Calculated properties

crystal  space group  case  experiment  functional  remark  E_vac − E_F [eV]
monoclinic MnPS3  C2/m, No. 12  2D form, N = 2 layers  MnPS3 (layered MPS3 structure, C2/m): work function 5.45 eV (few layers, 13 layers, (001) face, ARPES secondary electron cutoff)  DFT (LDA)  not the ground state  5.33
TiNiSi2  Pmmn  (001) surface, 4.8 Å film  -  RPBE  -  3.63
Ru  -  film, in (0001) orientation,, about 13 Å thick, with platinum in place of the outermost ruthenium  -  DFT (LDA)  -  5.83
TaNiSi  F-43m  (110) surface, 4.0 Å film  -  DFT-PBE  -  4.43
monoclinic SnAlY2Ge2(100)  C2/m, No. 12  10.4 Å thick  -  DFT-PBE  -  3.12
hcp Tc(10-10)  P6_3/mmc, No. 194  11.8 Å thick  Tc (P63/mmc): work function 4.88 eV (polycrystal)  DFT-r2SCAN  -  4.48
rhombohedral FeCl2  R-3m, No. 166  2D form, N = 4 layers  -  DFT-PBE  -  5.11
tetragonal Cd(001)  I4/mmm, No. 139  4.3 Å thick  Cd (P63/mmc): work function 4.1 eV (average value)  DFT-r2SCAN  -  3.84
trigonal BaSi2(11-20)  P-3m1, No. 164  10.1 Å thick  -  DFT (LDA)  -  3.39
SnSiTe  P4/nmm  sheet, 1 layer  -  DFT (LDA)  -  5.20
tetragonal NbH(001)  I4/mmm, No. 139  9.8 Å thick  -  DFT-PBE  -  3.76
L21 InMnNi2(110)  -  4.3 Å thick  -  DFT-PBE  -  4.35
L10 PtFe  P4/mmm  (110) surface, 3.8 Å film  -  AM05  -  4.86
rhombohedral C  R-3m, No. 166  2D form, N = 2 layers  C (graphene): work function 4.5 eV (monolayer, neutral graphene)  DFT-PBEsol  doubtful  4.33
C40 CrSi2(0001)  P6_222, No. 180  10.6 Å thick  CrSi2 (P6222): work function 3.78 eV  DFT-PBEsol  doubtful  4.39
NiCuAl2  Cm  (010) surface, 7.3 Å film  -  DFT-PBE  -  4.23
orthorhombic RuS2(100)  Pnnm, No. 58  6.8 Å thick  -  DFT-PBEsol  -  5.04
corundum-type Ti2O3(10-11)  R-3c, No. 167  8.3 Å thick  Ti2O3 (R-3c): work function 3.9 eV (single crystal, (10-12) face, UHV cleaved)  DFT-PBEsol  -  3.55
tetragonal Ni2YP2(100)  I4/mmm, No. 139  7.7 Å thick  -  DFT-PBEsol  -  4.04
RuNiAl4  R-3m  (11-20) surface, 4.0 Å film  -  DFT-PBEsol  -  4.39
orthorhombic HgMg2(100)  Pnma, No. 62  9.2 Å thick  -  DFT-PBEsol  -  3.58
rhombohedral Si2CGe(11-20)  R3m, No. 160  10.0 Å thick  -  DFT-PBE  -  4.45
NiAs-type TiS(10-10)  -  5.6 Å thick  -  DFT-PBEsol  -  3.97
rhombohedral TaHfSi2(11-20)  R-3m, No. 166  7.3 Å thick  -  DFT-PBE  -  4.52